Simulation summary

## monoclinic Cu6Sn5
r²SCAN+rVV10 results
mean atomic volume: 17.4 Å³/atom
lab value: volume = 17.78 Å³/atom (diffraction)

## chromium(III) oxychloride [No. 59]
PBE results
mean atomic volume: 18.2 Å³/atom

## intermetallic LaNi [No. 63]
r²SCAN+D3 results
mean atomic volume: 22.1 Å³/atom

## lutetium monosilicide [No. 63]
r²SCAN+D4 results
mean atomic volume: 19.7 Å³/atom

## SrIn2As2 [P63/mmc]
r²SCAN0 results
mean atomic volume: 28.1 Å³/atom

## SnP2S6 [No. 146]
PBE results
mean atomic volume: 27.3 Å³/atom

## hexagonal lanthanum bromide
r²SCAN+rVV10 results
mean atomic volume: 31.0 Å³/atom
lab value: volume = 30.98 Å³/atom (diffraction)

## lanthanum tritelluride [No. 63]
PBE results
mean atomic volume: 34.5 Å³/atom

## CoTiO3 [R-3]
PET-OMATPES (a learned potential that was trained on r²SCAN), at its own relaxed structure and not DFT's results
mean atomic volume: 10.2 Å³/atom
lab value: volume = 10.31 Å³/atom (diffraction)

## Ti2InC MAX phase
revPBE results
mean atomic volume: 15.5 Å³/atom

## gadolinium hexaboride [No. 221]
r²SCANh results
mean atomic volume: 9.8 Å³/atom
lab value: volume = 9.93 Å³/atom (diffraction)

## alpha-sodium iridate
RPBE results
mean atomic volume: 12.2 Å³/atom

## intermetallic VAu2 [No. 63]
r²SCAN+D3 results
mean atomic volume: 16.4 Å³/atom
lab value: volume = 15.93 Å³/atom (diffraction)

## Ni31Si12 (nickel silicide) [No. 150]
HSEsol results
mean atomic volume: 10.3 Å³/atom
lab value: volume = 11.01 Å³/atom (diffraction)

## Y-211 (Y211)
r²SCAN+D4 results
mean atomic volume: 13.6 Å³/atom
lab value: volume = 13.65 Å³/atom (diffraction)

## IrGe (iridium germanide) [No. 62]
optB88-vdW results
mean atomic volume: 16.1 Å³/atom
lab value: volume = 15.37 Å³/atom (diffraction)

## antifluorite beryllium carbide
LAK results
mean atomic volume: 6.7 Å³/atom
lab value: volume = 6.77 Å³/atom (diffraction)

## antimony(III) oxide [No. 227]
vdW-DF3-opt2 results
mean atomic volume: 17.2 Å³/atom
lab value: volume = 17.17 Å³/atom (diffraction)

## ytterbium arsenide [No. 225]
r²SCAN+D3 results
mean atomic volume: 23.6 Å³/atom
lab value: volume = 23.12 Å³/atom (diffraction)

## alpha-magnesium hydride [No. 136]
revPBE+D3 results
mean atomic volume: 9.6 Å³/atom
lab value: volume = 10.27 Å³/atom (diffraction)

## La4Cu6MnS10 (lanthanum copper manganese sulfide) [No. 2]
revPBE+D3 results
remark: D3 may have made this false
mean atomic volume: 18.2 Å³/atom
lab value: volume = 19.36 Å³/atom (diffraction)

## AuI [P42/ncm]
HSE06+D3 results
mean atomic volume: 31.0 Å³/atom
lab value: volume = 32.48 Å³/atom (diffraction)

## Nb2CAs MAX phase
r²SCAN+D4 results
mean atomic volume: 14.3 Å³/atom

## GdScS3 (gadolinium scandium sulfide) [No. 62]
PBE results
mean atomic volume: 21.7 Å³/atom
lab value: volume = 21.24 Å³/atom (diffraction)